## CdHgSe2 in No. 156
hybrid DFT (HSE06) results
theoretical smallest direct gap: 0.203 eV

## Mg3CdZn4O8 in Pm
DFT (PBE) results
theoretical smallest direct gap: 1.236 eV

## tetragonal BaO3Ti
DFT (PBE) results
theoretical smallest direct gap: 2.405 eV
expt.: smallest direct gap = 3.05 eV (298 K, optical absorption)

## CdTiN2 in R-3m, +1.6% biaxial strain in the (0001) plane
HSEsol results
theoretical smallest direct gap: 2.134 eV

## Sb6Se5Te in No. 156, in the unit cell of Bi6TeSe5
DFT (LDA) results
remark: doubtful: the gap is so narrow that the bands may be crossed or inverted
theoretical smallest direct gap: 0.186 eV

## Cd3F2Br4 in I4/mmm, at 3 GPa
HSE06@PBE results
theoretical smallest direct gap: 3.110 eV

## F6NaP in No. 225
GW (G0W0@PBE) results
theoretical smallest direct gap: 12.36 eV

## Ge3O8Sn5 in No. 44
r²SCAN+rVV10 results
theoretical smallest direct gap: 0.669 eV

## SeTeW in No. 156, (0001) biaxial strain, ε = -1.2%
PBE+rVV10L results
theoretical smallest direct gap: 0.552 eV

## Al2PSb in P-4m2, -1.2% uniaxial strain along [100]
rev-vdW-DF2 results
theoretical smallest direct gap: 0.581 eV

## zinc-blende SnC in F-43m
GW (G0W0@PBE) results
theoretical smallest direct gap: 1.347 eV

## Ca4Nb2O9 in No. 164
SCAN results
theoretical smallest direct gap: 3.536 eV

## As2O7Zn2 in No. 12, in the unit cell of Cd2As2O7
PBE0@PBE results
theoretical smallest direct gap: 3.763 eV

## Br4PbSr in No. 129
r²SCAN+rVV10 results
theoretical smallest direct gap: 3.241 eV

## In2N5Sc3 in No. 139
DFT (PBEsol) results
theoretical smallest direct gap: 0.292 eV

## CdF3Li in No. 221
HSE06@PBE results
theoretical smallest direct gap: 3.939 eV

## Al2LaO6Sc in No. 121
DFT (LDA) results
theoretical smallest direct gap: 3.016 eV

## Mg2O3Zn in No. 164, uniaxial strain ∥ [0001]: -3.6%
DFT (r2SCAN) results
theoretical smallest direct gap: 4.202 eV

## K3Li4NaS4 in No. 215
hybrid DFT (HSE06) results
theoretical smallest direct gap: 3.685 eV

## MgN2Si in No. 156
HSEsol results
theoretical smallest direct gap: 2.723 eV
expt.: MgN2Si (Pna21): smallest direct gap = 6.35 eV (film, optical transmittance)

## HfPtS4 in No. 10, +1.5% biaxial strain parallel to (100), zero out-of-plane strain
GW (G0W0@PBE) results
theoretical smallest direct gap: 1.598 eV

## gamma-Li3O4P
DFT (r2SCAN) results
theoretical smallest direct gap: 6.790 eV
expt.: band gap = 8.0 eV (γ, single crystal)

## InI in Cmcm, at 3 GPa
GW (G0W0@PBE) results
theoretical smallest direct gap: 1.438 eV

## SSeZn2 in No. 156
rSCAN results
theoretical smallest direct gap: 2.122 eV